Simulation summary

Formula  Space group  Case  Method  Remark  Result  observed
ordered Mg$_2$RhSn$_{0.5}$Ge$_{0.5}$(11$\bar{2}$0) surface  P$\bar{6}$m2, no. 187  8.8 Å thick  hybrid DFT (HSE06)  -  work function Φ 4.16 eV  -
Sr$_2$NiO$_3$Cl(100) surface  P4/nmm, no. 129  9.5 Å thick  DFT-LDA  -  electronic DOS in a window of about ±0.2 eV centered on the Fermi energy 0.373 states/eV per atom; spin polarization near E$_F$ 2.62 %; maximum local spin moment 0.785 Bohr magnetons  -
Ru$_2$CuAl$_3$  P4/mmm, no. 123  neutral Al$_\text{Cu}$, 24-site supercell  DFT (r2SCAN)  -  electronic DOS in a window of about ±0.4 eV centered on the Fermi energy 0.314 states/eV per atom  -
Mg$_5$Sc$_3$  Cmmm, no. 65  Mn$_\text{Sc}$ (14-fold site), 1 out of 12  r²SCAN+rVV10  doubtful: it includes the strain energy of another functional's geometry  substitution energy E$_{sub}$ 0.57 eV  -
As$_2$SSe$_2$  R$\bar{3}$m, no. 166  atomically thin sheet, layer count 2  HSE06+D3  -  energy of cleavage 0.26 J/m2  -
Y$_6$GaSn$_2$  P$\bar{6}$2m, no. 189  neutral Ga$_\text{Sn}$, supercell size: 27 atoms, reference: pure elements  SOGGA11  doubtful: it includes the strain energy of another functional's geometry  ΔE$_f$ 0.88 eV  -
MoCo2  P63/mmc  (10-10) surface, 12.0 Å film  hybrid DFT (HSE06)  doubtful  work function Φ 4.41 eV  -
SrRuRhSi$_2$(100) surface  I$\bar{4}$m2, no. 119  4.2 Å thick  DFT (PBEsol)  -  work function Φ 3.80 eV  -
La$_5$As$_4$Bi(110) surface  I4/mmm, no. 139  12.4 Å thick  DFT (r2SCAN)  -  electronic DOS in a window of about ±0.2 eV centered on the Fermi energy 0.046 states/eV per atom  -
ordered Rb$_{0.5}$K$_{0.5}$CdAs(11$\bar{2}$0) surface  P$\bar{3}$m1, no. 164  6.8 Å thick  HISS  -  electron affinity χ 3.18 eV  -
cristobalite-like GeSe$_2$  I$\bar{4}$2d, no. 122  Zn$_\text{Ge}$, 10% Zn-doped  DFT (r2SCAN)  doubtful: the moment doesn't fit the electron count, so bands are partly filled on this k-mesh  net spin magnetisation per cell 1.313 Bohr magnetons; maximum local spin moment 0.128 Bohr magnetons  -
Ta$_5$AlSi$_2$  I4/mcm, no. 140  neutral V$_\text{Ta}$ (11-fold site), supercell size: 32 atoms, reference: pure elements  PET-MAD-S 1.6 (machine-learned potential)  -  ΔE$_f$ 3.51 eV  -
Ca$_2$RuGa  R3m, no. 160  -  DFT (r2SCAN)  -  electronic DOS in a window of about ±0.4 eV centered on the Fermi energy 0.631 states/eV per atom  -
Ta$_2$MnAu$_9$  P4/mmm, no. 123  -  DFT (r2SCAN)  doubtful  electronic DOS in a window of about ±0.4 eV centered on the Fermi energy 0.801 states/eV per atom  -
Rb2Sb2Al2O7  P-3m1  -  hybrid DFT (HSE06)  -  computed width of the largest electronic gap close to E$_F$ 4.665 eV; computed E$_{LUMO}$ − E$_{HOMO}$ 4.665 eV  -
ScGe3  Cmcm  neutral Ge vacancy (site 3 of 3), 32-atom cell, Sc-rich  DFT (r2SCAN)  -  ΔE$_f$ 0.69 eV  -
HfZr$_4$MoN$_6$  P3m1, no. 156  Pb$_\text{Zr}$ (site 1 of 4), 1 out of 16  r²SCAN+SOC  -  electronic DOS in a window of about ±0.4 eV centered on the Fermi energy 0.353 states/eV per atom  -
CsLiFeS$_2$  Cmme, no. 67  -  DFT (r2SCAN)  -  lattice parameter a 5.654 Å; b 14.12 Å; c lattice constant 5.855 Å  -
Ba$_5$Sr$_2$Ca$_5$  C2/m, no. 12  neutral V$_\text{Sr}$, supercell size: 36 atoms, reference: pure elements  DFT (PBEsol)  -  ΔE$_f$ 1.01 eV  -
IrNi$_4$(100) surface  I4/m, no. 87  8.4 Å thick  DFT (r2SCAN)  -  electronic DOS in a window of about ±0.2 eV centered on the Fermi energy 1.099 states/eV per atom; spin polarization near E$_F$ -59.12 %; maximum local spin moment 0.971 Bohr magnetons  -
CsNiI3  P63/mmc  -  DFT (PBEsol)  not the ground state  volume 35.8 A^3/atom  volume = 36.41 Å³/atom (100 K, diffraction)
Co$_2$PtNi$_2$Al$_5$(101) surface  P4/mmm, no. 123  8.3 Å thick  DFT (r2SCAN)  doubtful  surface energy 2.25 J/m2  -
BaRh$_2$SnAs  I4mm, no. 107  Zn$_\text{As}$, 1 out of 5  optB88-vdW  -  electronic DOS in a window of about ±0.4 eV centered on the Fermi energy 0.446 states/eV per atom  -
K$_2$AgBi  Cmcm, no. 63  Sn$_\text{Bi}$, 1 out of 8  HSE12  -  net spin magnetisation per cell 1 Bohr magnetons; maximum local spin moment 0.271 Bohr magnetons  -
CaAuAl  P4/nmm, no. 129  In$_\text{Al}$, 1 out of 8  r²SCAN+SOC  -  electronic DOS in a window of about ±0.4 eV centered on the Fermi energy 0.435 states/eV per atom  -
Sr3Ga3N5  P-1  neutral Sr vacancy (site 3 of 3), 44-atom cell  PBEsol+D3  -  net spin magnetisation per cell 1.986 Bohr magnetons; maximum local spin moment 0.553 Bohr magnetons  -
Sc$_3$SiN  -  (100)-cut slab, ~9 Å thick, indexed on the ordered crystal's axes, outermost Sc replaced by Lu  HSE03+SOC  -  computed E$_{gap}$ 0.00 eV  -
AgC4N3  Ima2  Cl substituting for N (site 2 of 2), 1 in 12  HSE06+D3  -  average distance from the impurity site to its closest neighbour 1.713 Å; relative change in volume per atom 1.799 %  -
V$_4$PdS$_8$  I$\bar{4}$m2, no. 119  neutral v$_\text{S}$ (3-fold site), 26-site supercell  BEEF-vdW  doubtful: the cell, or its vacuum, may be too small for this result  electronic DOS in a window of about ±0.4 eV centered on the Fermi energy 0.772 states/eV per atom  -
Al$_2$O$_3$  Pm, no. 6  Cl$_\text{O}$ (site 8 of 9), 1 out of 18  DFT-LDA  -  net spin magnetisation per cell 0.927 Bohr magnetons; maximum local spin moment 0.089 Bohr magnetons  -
Mg$_5$In$_2$Sn$_2$  -  (001)-cut slab, roughly 12 angstroms thick, using the ordered phase's crystallographic axes  hybrid DFT (HSE06)  -  computed E$_{gap}$ 0.00 eV  -
CaVB4  P6/mmm  neutral B vacancy, 24-atom cell  hybrid DFT (HSE06)  -  electronic DOS in a window of about ±0.4 eV centered on the Fermi energy 0.244 states/eV per atom  -